Simulation summary

According to MACE-MPA-0 (machine-learned potential), NbAlMo (P3m1, No. 156) has an elastic constant C44 of 43.61 GPa, a Poisson's ratio (Hill average) of 0.367, a longitudinal speed of sound in a polycrystal of 6.001 km/s, a transverse speed of sound in a polycrystal of 2.749 km/s and an elastic Debye temperature of 363.9 K.
At the MACE-MPA-0 (machine-learned potential) level, Li2NiW2O8 (P-1, No. 2) (biaxially strained by -1% in the (010) plane) shows a volume of 10.9 Å³/atom. When unstrained Li2NiW2O8 (P-1) is measured, the volume is 10.34 Å³/atom (diffraction).
According to DFT (PBEsol), ordered In0.5Ga0.5As (Cm, No. 8) has a shortest distance from As to its first shell of neighbours of 2.436 Å and a longest distance from As to its first shell of neighbours of 2.650 Å.
At the RPBE level, Os2CdZn4Ga (R-3m) shows a density of states within about 0.2 eV of the Fermi level of 0.395 states/eV per atom.
At the DFT (PBE) level, LuCo6Sn6 (P6/mmm, No. 191) shows a lattice constant a of 5.367 Å and a lattice constant c of 8.559 Å.
At the WC level, ordered Sn0.5Ge2.5N4 (F-43m, No. 216) (remark: doubtful: it includes the strain energy of another functional's geometry) shows an energy of formation of -0.04 eV/atom.
At the PET-OMAD-S (machine-learned potential) level, CuGaS2 (P3m1, No. 156) shows an elastic constant C44 of 22.75 GPa.
According to DFT (PBE), Ta2CuAl5 (P4/mmm) has a density of 7.366 g/cm³, a mean distance to the nearest neighbour of 2.710 Å, a lattice constant a of 3.832 Å, a lattice constant c of 8.600 Å and a mean distance from the Ta site to its 12 nearest neighbours of 2.824 Å.
At the PET-OMat-S (machine-learned potential) level, Ga5AlN6 (R3, No. 146) shows a bulk modulus of 172 GPa.
According to HSE06@PBE, Li2NbPO6 (R3, No. 146) has a calculated band gap of 5.28 eV.
At the DFT (PBEsol) level, AlGa2P3 (I-4m2, No. 119) (biaxially strained by +2% in the (001) plane) shows a strain normal to the (001) plane of -1.918 %.
According to DFT (PBEsol), ordered Si0.5Ge0.5 (Ama2, No. 40) (-0.8% axial strain in the [100] direction) (remark: without LO-TO splitting) has a top optical phonon of 473 cm-1. Experiment gives Si0.5Ge0.5 (diamond-type random alloy, Fd-3m) a highest zone-centre phonon of 490 cm⁻¹ (film, 300 K, Raman scattering).
At the DFT (PBEsol) level, a sheet of GeBi2Te4 (uniaxial ε = -1% along the shortest lattice translation) shows a mean electron mass of 0.10 m_e.
According to PET-OMat-S (machine-learned potential), HfZr5O6 (P-6, No. 174) (remark: without LO-TO splitting) has a top optical phonon of 545 cm-1.
According to r2SCAN meta-GGA, Pb2GeSiO8 (P3m1) has a calculated band gap of 0.00 eV.
At the SevenNet-0+D3(BJ) (machine-learned potential) level, Bi2TeSe (P3m1) shows an energy of formation of -0.29 eV/atom.